DFT results

Bi2CdS4 in C2/m by r2SCAN+rVV10 shifted to the HSE06 gap → refractive index at long wavelengths 3.20, electronic permittivity 10.3, refractive index at 589 nm 3.74, birefringence at long wavelengths 0.199, birefringence at 589 nm 0.244, onset of direct absorption at 1 per μm 2.31 eV
NaMoH2F8 in Cccm by r2SCAN+U shifted to the HSE06 gap → refractive index at long wavelengths 1.51, electronic permittivity 2.27, refractive index at 589 nm 1.53, birefringence at long wavelengths 0.025, birefringence at 589 nm 0.027, onset of direct absorption at 1 per μm 5.32 eV
CuSO₄ in P4̄2c, no. 112 by r2SCAN shifted to the HSE06 gap → refractive index at long wavelengths 1.83, electronic permittivity 3.33, refractive index at 589 nm 1.93, birefringence at long wavelengths 0.069, birefringence at 589 nm 0.097, Abbe number 8.6 [measured: CuSO4 (hydrocyanite, orthorhombic): refractive index = 1.733 (at 589 nm, single value listed)]
Ti₂Pb₂K₂O₇ in P3̄, no. 147 by r2SCAN shifted to the HSE06 gap + spin-orbit coupling → refractive index at long wavelengths 1.94, electronic permittivity 3.76, refractive index at 589 nm 2.00, birefringence at long wavelengths 0.099, birefringence at 589 nm 0.119, Abbe number 21
ReSrBaN₃ in P6₃/mmc, no. 194 by r2SCAN shifted to the HSE06 gap → refractive index at long wavelengths 2.22, electronic permittivity 4.92, refractive index at 589 nm 2.31, birefringence at long wavelengths 0.093, birefringence at 589 nm 0.080, Abbe number 19
PbCaBr₄ in P2/m, no. 10 by r2SCAN+rVV10 shifted to the HSE06 gap → refractive index at long wavelengths 2.00, electronic permittivity 4.00, refractive index at 589 nm 2.07, birefringence at long wavelengths 0.089, birefringence at 589 nm 0.100, Abbe number 20
W₂CrKO₈ in P3̄m1, no. 164 by r2SCAN+U shifted to the HSE06 gap → refractive index at long wavelengths 1.84, electronic permittivity 3.38, refractive index at 589 nm 1.87, birefringence at long wavelengths 0.015, birefringence at 589 nm 0.011, Abbe number 34
HoCsS₂ in P6₃/mmc, no. 194 by r2SCAN+rVV10 shifted to the HSE06 gap → refractive index at long wavelengths 2.18, electronic permittivity 4.74, refractive index at 589 nm 2.27, birefringence at long wavelengths 0.048, birefringence at 589 nm 0.059, Abbe number 16
ThPbTl₂S₄ in P2/m, no. 10 by r2SCAN+rVV10 shifted to the HSE06 gap → refractive index at long wavelengths 2.81, electronic permittivity 7.90, refractive index at 589 nm 3.15, birefringence at long wavelengths 0.024, birefringence at 589 nm 0.101, onset of direct absorption at 1 per μm 2.25 eV
Na₂Se₂O₇ in P1̄, no. 2 by r2SCAN shifted to the HSE06 gap → refractive index at long wavelengths 1.67, electronic permittivity 2.79, refractive index at 589 nm 1.69, birefringence at long wavelengths 0.022, birefringence at 589 nm 0.021, Abbe number 45
MgK₂Cl₄ in I4/mmm, no. 139 by r2SCAN+rVV10 shifted to the HSE06 gap → refractive index at long wavelengths 1.61, electronic permittivity 2.60, refractive index at 589 nm 1.63, birefringence at long wavelengths 0.001, birefringence at 589 nm 0.000, Abbe number 51
SrCaH4 in Pnma by r2SCAN shifted to the HSE06 gap → refractive index at long wavelengths 1.93, electronic permittivity 3.71, refractive index at 589 nm 1.99, birefringence at long wavelengths 0.031, birefringence at 589 nm 0.040, Abbe number 20
Ni₄Li₃SbO₈ in C2/m, no. 12 by r2SCAN+U shifted to the HSE06 gap → refractive index at long wavelengths 1.98, electronic permittivity 3.91, refractive index at 589 nm 2.02, birefringence at long wavelengths 0.044, birefringence at 589 nm 0.049, Abbe number 31
La7VO7Se5 in Cmcm by r2SCAN shifted to the HSE06 gap → refractive index at long wavelengths 2.27, electronic permittivity 5.17, refractive index at 589 nm 2.38, birefringence at long wavelengths 0.112, birefringence at 589 nm 0.155, onset of direct absorption at 1 per μm 2.35 eV
ScCuPbSe₂S in Cmcm, no. 63 by r2SCAN shifted to the HSE06 gap → refractive index at long wavelengths 3.17, electronic permittivity 10.1, refractive index at 589 nm 3.68, birefringence at long wavelengths 0.090, birefringence at 589 nm 0.157, onset of direct absorption at 1 per μm 2.29 eV
SnZnP₄O₁₂ in C2/c, no. 15 by r2SCAN shifted to the HSE06 gap → refractive index at long wavelengths 1.69, electronic permittivity 2.87, refractive index at 589 nm 1.72, birefringence at long wavelengths 0.047, birefringence at 589 nm 0.052, Abbe number 39
ThCeSr₂N₄ in P2/m, no. 10 by r2SCAN shifted to the HSE06 gap → refractive index at long wavelengths 2.65, electronic permittivity 7.03, refractive index at 589 nm 3.21, birefringence at long wavelengths 0.214, birefringence at 589 nm 0.491, onset of direct absorption at 1 per μm 1.97 eV
C₂₀H₁₆N₆O₈S₂ in P1̄, no. 2 by r2SCAN+rVV10 shifted to the HSE06 gap → refractive index at long wavelengths 1.90, electronic permittivity 3.61, refractive index at 589 nm 2.03, birefringence at long wavelengths 0.556, birefringence at 589 nm 0.747, onset of direct absorption at 1 per μm 2.25 eV
C18H18Br2O10 in P-1 by r2SCAN+rVV10 shifted to the HSE06 gap → refractive index at long wavelengths 1.77, electronic permittivity 3.15, refractive index at 589 nm 1.83, birefringence at long wavelengths 0.478, birefringence at 589 nm 0.561, Abbe number 17
RbK₂GdP₂O₈ in P3̄m1, no. 164 by r2SCAN shifted to the HSE06 gap → refractive index at long wavelengths 1.59, electronic permittivity 2.53, refractive index at 589 nm 1.60, birefringence at long wavelengths 0.003, birefringence at 589 nm 0.003, Abbe number 78
Rb2LiUSe4 in P2/m by r2SCAN+rVV10 shifted to the HSE06 gap → refractive index at long wavelengths 2.36, electronic permittivity 5.55, refractive index at 589 nm 2.64, birefringence at long wavelengths 0.308, birefringence at 589 nm 0.453, onset of direct absorption at 1 per μm 1.82 eV
CaSrSeS in R3m, no. 160 by r2SCAN+rVV10 shifted to the HSE06 gap → refractive index at long wavelengths 2.16, electronic permittivity 4.67, refractive index at 589 nm 2.25, birefringence at long wavelengths 0.003, birefringence at 589 nm 0.004, Abbe number 17
AuRbSiS₃ in C2/m, no. 12 by r2SCAN+rVV10 shifted to the HSE06 gap → refractive index at long wavelengths 2.13, electronic permittivity 4.54, refractive index at 589 nm 2.22, birefringence at long wavelengths 0.251, birefringence at 589 nm 0.289, Abbe number 16
AgPO₄ in C2/c, no. 15 by r2SCAN shifted to the HSE06 gap → refractive index at long wavelengths 2.22, electronic permittivity 4.92, refractive index at 589 nm 2.52, birefringence at long wavelengths 0.353, birefringence at 589 nm 0.405, onset of direct absorption at 1 per μm 2.49 eV
TiCsSeS₂ in P1̄, no. 2 by r2SCAN+rVV10 shifted to the HSE06 gap → refractive index at long wavelengths 2.47, electronic permittivity 6.10, refractive index at 589 nm 3.01, birefringence at long wavelengths 0.594, birefringence at 589 nm 1.274, onset of direct absorption at 1 per μm 1.95 eV
SrB₂F₈ in P3̄m1, no. 164 by r2SCAN+rVV10 shifted to the HSE06 gap → refractive index at long wavelengths 1.37, electronic permittivity 1.88, refractive index at 589 nm 1.37, birefringence at long wavelengths 0.001, birefringence at 589 nm 0.001, Abbe number 150
BaSr2TeO6 in R-3 by r2SCAN shifted to the HSE06 gap → refractive index at long wavelengths 1.82, electronic permittivity 3.31, refractive index at 589 nm 1.85, birefringence at long wavelengths 0.019, birefringence at 589 nm 0.020, Abbe number 46
GeV4S8 in F-43m by r2SCAN shifted to the HSE06 gap → refractive index at long wavelengths 3.39, electronic permittivity 11.5, refractive index at 589 nm 3.29, onset of direct absorption at 1 per μm 1.21 eV, computed onset above band gap 0.18 eV, onset of direct absorption at 10 per μm 1.38 eV [measured: electronic permittivity = 12.6 (cubic lacunar spinel, single crystal, 100 K, infrared reflectivity)]
AmCrLiF₆ in P2₁/c, no. 14 by r2SCAN+U shifted to the HSE06 gap → refractive index at long wavelengths 3.29, electronic permittivity 10.8, refractive index at 589 nm 1.23, birefringence at long wavelengths 2.149, birefringence at 589 nm 0.474, onset of direct absorption at 1 per μm 0.47 eV
CmVO₄ in I4₁/amd, no. 141 by r2SCAN shifted to the HSE06 gap → refractive index at long wavelengths 2.07, electronic permittivity 4.30, refractive index at 589 nm 2.13, birefringence at long wavelengths 0.141, birefringence at 589 nm 0.151, Abbe number 28
Cr2MoO6 in P42/mnm by r2SCAN+U shifted to the HSE06 gap → refractive index at long wavelengths 2.64, electronic permittivity 6.97, refractive index at 589 nm 2.96, birefringence at long wavelengths 0.122, birefringence at 589 nm 0.105, onset of direct absorption at 1 per μm 2.35 eV
CH10AlFN2O6P2 in Cmcm by r2SCAN+rVV10 shifted to the HSE06 gap → refractive index at long wavelengths 1.54, electronic permittivity 2.36, refractive index at 589 nm 1.55, birefringence at long wavelengths 0.027, birefringence at 589 nm 0.029, Abbe number 78